{"compound": "Ga2SeTe2", "space_group": "Imm2", "system": "+3% biaxial strain in the (001) plane, other dimensions held", "method": "HSE06", "computed energy band gap [eV]": 1.80, "expt.": "unstrained Ga2SeTe2 (defect zincblende, vacancies without long-range order, F-43m): band gap = 1.27 eV (optical transmission and reflectance)"}
{"compound": "B2PAs", "space_group": "P-4m2", "system": "+1.5% biaxial strain in the (100) plane", "method": "DD-r2SCANH", "computed energy band gap [eV]": 1.74}
{"compound": "Rh", "space_group": "P63/mmc", "system": "-2% biaxial strain in the (0001) plane", "method": "HSE03", "computed energy band gap [eV]": 0.00, "expt.": "unstrained Rh (phase not stated): band gap = 0 eV (a metal, no gap)"}
{"compound": "HAlO2", "space_group": "R3m", "method": "HSE06", "computed energy band gap [eV]": 7.84}
{"compound": "HgMg4O5", "space_group": "I4/m", "method": "TPSSh", "computed energy band gap [eV]": 1.62}
{"compound": "BaSrF4", "space_group": "P4/nmm", "system": "2 + 2 superlattice", "method": "revM06", "computed energy band gap [eV]": 10.28}
{"compound": "Ni4Ti2ZrHfGe4", "space_group": "Pm", "system": "+3.38% shear strain between [010] and [001]", "method": "HSE06", "computed energy band gap [eV]": 0.66}
{"compound": "Hf2ScLuGe8", "space_group": "Cm", "method": "optB86b-vdW", "computed energy band gap [eV]": 0.00}
{"compound": "CoB", "space_group": "Pnma", "system": "+1.6% biaxial strain in the (001) plane, other dimensions held", "method": "GGA-PBEsol", "computed energy band gap [eV]": 0.00, "expt.": "unstrained CoB (Pnma): band gap = 0 eV (a metal, no gap)"}
{"compound": "Au2S", "space_group": "Pn-3m", "system": "at 2 GPa", "method": "GLLB-SC", "computed energy band gap [eV]": 3.56}
{"compound": "InSr3O", "space_group": "Pm-3m", "system": "+2% biaxial strain in the (001) plane", "method": "AM05", "computed energy band gap [eV]": 0.00}
{"compound": "Ta4CP2N", "space_group": "P-3m1", "method": "vdW-DF3-opt2", "computed energy band gap [eV]": 0.00}
{"compound": "Ga2Zn2LaBa", "space_group": "P-3m1", "method": "HSE06", "computed energy band gap [eV]": 0.00}
{"compound": "wurtzite-derived ZnSiN2", "method": "r2SCAN+D3(BJ)-ATM", "computed energy band gap [eV]": 3.93}
{"compound": "Al3BN4", "space_group": "P-43m", "method": "LDA", "computed energy band gap [eV]": 3.27}
{"compound": "Ag3Pt", "space_group": "Pm-3m", "system": "+2% biaxial strain in the (111) plane", "method": "HSE06", "computed energy band gap [eV]": 0.00}